When HfRhCuAl in F4̄3m is calculated with r2SCAN, the ΔH_f is -0.69 eV atom⁻¹. Measurements on NbAu2 (P6/mmm) find a = 4.61, c = 2.72 Å (diffraction). When NbAu2 in P6/mmm is calculated with r2SCAN, the a-axis lattice constant is 4.661 Å and the length of lattice vector c is 2.747 Å. We ran N12 on Mn₃Ga₂Al₂ (100) in C2/m (8.1 Å thick) and found that its work function is 4.19 eV. We ran r2SCAN on As substituting for Sb (4-fold site) in Sr2Ag4BiSb3 in C222 (1 in 9) (remark: doubtful) and found that its electronic density of states near the Fermi level (within about 0.4 eV) is 0.236 states/eV per atom.